WC run on hexagonal SrI2 in No. 194 finished: volume = 36.4 Å³/atom [lab value: SrI2 (Pbca): volume = 41.18 Å³/atom (diffraction)]
SevenNet-0 (machine-learned potential) run on monoclinic Ni2In5 in No. 12 finished: volume = 21.0 Å³/atom
DFT-PBEsol run on In3GaSn4 in Cmmm finished: volume = 25.2 Å³/atom
MS0 run on rhombohedral Ta2Cr3Ru in No. 166 finished: volume = 13.8 Å³/atom
hybrid DFT (HSE06) run on orthorhombic SrPb4Se4S in No. 71, -2% biaxial strain in the (100) plane finished: volume = 28.4 Å³/atom
DFT (LDA) run on monoclinic C12H6Se6 in No. 15, at 2 GPa finished: volume = 12.6 Å³/atom [lab value: C12H6Se6 (C2/c) at ambient pressure: volume = 16.01 Å³/atom (295 K, diffraction)]
hybrid DFT (HSE06) run on alpha-AgGaO2 finished: volume = 12.1 Å³/atom [lab value: AgGaO2 (Pna21): volume = 13.59 Å³/atom (293 K, diffraction)]
rVV10 run on monoclinic C6H3F3 in No. 15, at 6 GPa finished: volume = 8.5 Å³/atom [lab value: C6H3F3 (C2/c) at ambient pressure: volume = 11.65 Å³/atom (233 K, diffraction)]
vdW-DF-cx run on rhombohedral MnIr2Al4 in No. 166 finished: volume = 14.8 Å³/atom
DFT-PBEsol run on half-Heusler TiPtGe, +2.4% biaxial strain in the (110) plane finished: volume = 17.7 Å³/atom
rVV10 run on C2H12Al2N2 in P21/c finished: volume = 9.5 Å³/atom
DFT (r2SCAN) run on Mo3Co2NiSi3 in P3m1, -2% uniaxial strain along [1-100] finished: volume = 14.1 Å³/atom
PET-OMat-S (machine-learned potential) run on hexagonal NbCo2 in No. 194, -1.5% biaxial strain in the (10-10) plane finished: volume = 12.4 Å³/atom [lab value: unstrained NbCo2 (Fd-3m): volume = 12.95 Å³/atom (diffraction)]
MACE-MPA-0 (machine-learned potential) run on trigonal Pb3SnCd2Te6 in No. 164 finished: volume = 32.6 Å³/atom
PET-OMat-S (machine-learned potential) run on Pb2FeTaO6 in Pmm2 (remark: not the ground state) finished: volume = 13.4 Å³/atom
DFT (r2SCAN) run on Hf3Nb3Ge2Si in P-62m finished: volume = 18.0 Å³/atom
SevenNet-0 (machine-learned potential) run on tetragonal Fe6Mn3PdNi2 in No. 123 finished: volume = 11.3 Å³/atom
DFT-PBEsol run on orthorhombic ordered Sn0.5Si0.5C3 in No. 38 finished: volume = 17.3 Å³/atom
r2SCAN+SOC run on orthorhombic NbW2Pt2Al4 in No. 21, at 4 GPa finished: volume = 15.2 Å³/atom
MACE-MPA-0 (machine-learned potential) run on cubic CaInF6 in No. 225, +3% biaxial strain in the (001) plane finished: volume = 23.4 Å³/atom
DFT-PBEsol run on rhombohedral Mg3CdZn3O7 in No. 160, -1.2% biaxial strain in the (0001) plane finished: volume = 12.2 Å³/atom
DFT (r2SCAN) run on PdF3 in R-3c, +1.2% biaxial strain in the (10-10) plane finished: volume = 13.2 Å³/atom [lab value: unstrained PdF3 (R-3c): volume = 12.78 Å³/atom (diffraction)]
hybrid DFT (HSE06) run on tetragonal SrLa2Te2F4 in No. 139, +1% uniaxial strain along [001] finished: volume = 21.2 Å³/atom
DFT-PBEsol run on TaTiV2Pd12 in I4/mmm finished: volume = 14.5 Å³/atom
PET-OMat-S (machine-learned potential) run on Co5Cu2 in Immm finished: volume = 11.1 Å³/atom
DFT (r2SCAN) run on hexagonal Pt2In in No. 194 finished: volume = 16.9 Å³/atom
GFN1-xTB (tight binding) run on cubic AuRh7 in No. 225, -2.4% uniaxial strain along [110] finished: volume = 14.6 Å³/atom
MACE-MPA-0 (machine-learned potential) run on cubic Pb6SiSe8 in No. 216 finished: volume = 40.0 Å³/atom
DFT (r2SCAN) run on Hf5C4Se in R-3m finished: volume = 13.9 Å³/atom
DFT (LDA) run on Pb2GeCdTe4 in Cmmm finished: volume = 29.7 Å³/atom
DFT (r2SCAN) run on rhombohedral LiFeO3 in No. 148 finished: volume = 9.2 Å³/atom
DFT (r2SCAN) run on CoNi in Pmma, at 10 GPa finished: volume = 10.2 Å³/atom